Computed values

SrSiN2 (P21/c) was studied in r2SCAN+rVV10, where its shear modulus equals 39 GPa and its Young's modulus equals 104 GPa. SrV3O7 (Pmmn) was studied in r2SCAN+U, where its volume equals 13.6 Å³ per atom. Experimentally, SrV3O7 (Pmmn) has a volume of 13.41 Å³/atom (200 K, diffraction). Within r2SCAN, chondrodite (Mg5Si2O8F2) is found to have a volume of 10.4 Å³ per atom. As measured, it has a volume of 10.29 Å³/atom (296 K, diffraction). Within r2SCAN, a (10-10)-oriented surface of Sc3Sn (P63/mmc) is found to have a work function of 3.73 eV. Within HSE06, with r2SCAN's spin-orbit correction, ordered Mg0.5Hg0.5Se (Pmn21) is found to have a calculated band gap in the cell of 1.31 eV. Within r2SCAN, the (103) surface of HfWN2 (P4/mmm) (remark: perhaps lowered by a distortion) is found to have a surface energy of 1.11 J/m². Within HSE06 fit to orders, Monte Carlo, Ba3FeSbO7 (Cmcm) (transition: Néel) is found to have a Néel temperature by the fit to orders in HSE06 of 27 K. A (100)-oriented surface of Mg3NF3 (Pm-3m) was studied in r2SCAN, where its surface energy equals 0.90 J/m². Li3Cu13 (Amm2) was studied in r2SCAN, where its mass that the first step takes up as S equals 5.7 %. Within diffusion Monte Carlo on cohesion (with LDA's fixed nodes), Na2Mg(SO4)2 (P-3) is found to have a cohesive energy by diffusion Monte Carlo of 4.46 eV per atom. Within r2SCAN+U, Cu5MgO8 (I-4m2) is found to have a density of 5.54 g/cm³ and an energy above competing phases of 95 meV/atom. inverse perovskite Sc3AlC was studied in r2SCAN, where its density equals 3.16 g/cm³, its energy above competing phases equals -145 meV/atom, its cohesive energy equals 5.35 eV/atom and its states at Fermi level equals 0.09 per eV per atom. A (10-10)-oriented surface of DyMn6GaGe5 (P-6m2) was studied in r2SCAN, where its surface energy equals 1.19 J/m². trigonal Na4Ti5O12 was studied in r2SCAN, where its volume equals 11.1 Å³ per atom. Experimentally, Na4Ti5O12 (P3) has a volume of 11.15 Å³/atom (295 K, diffraction). KMgAs (P4/nmm) was studied in r2SCAN+rVV10, where its relative energy of the half-Heusler form equals 393 meV per atom. L12 MnPt3 (Pm-3m) was studied in r2SCAN, where its volume equals 14.9 Å³ per atom. In experiments on it, the volume is 14.80 Å³/atom (diffraction). Within r2SCAN, ScCu4Hg (F-43m) is found to have a magnetic moment of 0.00 μB per atom. Within r2SCAN, Sr2La2O5 (Cmce) is found to have a magnetic moment of 0.00 μB per atom. The (101) surface of Cs2CoF5 (P4/mmm) was studied in r2SCAN, where its surface energy equals 0.29 J/m². YCu4Al8 (I4/mmm) (reaction: uptake_F2) was studied in the RPA on a reaction (on r2SCAN's orbitals), where its energy given off on taking up F2 by the RPA equals 10.46 eV per molecule. monoclinic As2Se3 was studied in r2SCAN+rVV10, where its shear modulus equals 13 GPa and its Young's modulus equals 33 GPa. As measured, As2Se3 (amorphous) has a shear modulus of 6.87 GPa (glass, listed for glass transition range). As measured, As2Se3 (amorphous, glass) has a Young's modulus of 18.3 GPa. Within spin-polarised G0W0 from r2SCAN (with PBEsol+U's spin-orbit coupling added), FeZrNbO6 (P42nm) is found to have a splitting of the conduction edge between the spins by G0W0 from r2SCAN with spin-orbit coupling of 0.00 eV, a band gap by G0W0 from r2SCAN with spin-orbit coupling of 3.22 eV and a margin from the conduction edge up to the lowest empty d level by G0W0 from r2SCAN with spin-orbit coupling of 0.00 eV. NbW4 (C2/m) was studied in r2SCAN+rVV10, where its magnetic moment equals 0.00 μB per atom. SmRu2Si2 (I4/mmm) was studied in PBEsol+DMFT at 600 K with a fixed double counting (remark: 4f levels left out), where its magnetic ions' share of the states at the poorer edge of the gap by DMFT, taken as 0 if there is no gap or a wide band sets it equals 0.00 %.